Computed values

crystal, space group, experimental value, method, volume per atom [Å^3/atom]
SnZnMgSb2Te, "P3m1, No. 156", -, r2SCAN+rVV10, 32.0
strontium fluoride (SrF2), "P-62m, No. 189", SrF2 (Fm-3m): volume 15.54 Å³/atom (diffraction), r2SCAN, 14.5
MnZn2As2, P-3m1, -, r2SCAN, 18.6
PdRh2Si3, "P21/c, No. 14", -, r2SCAN, 14.1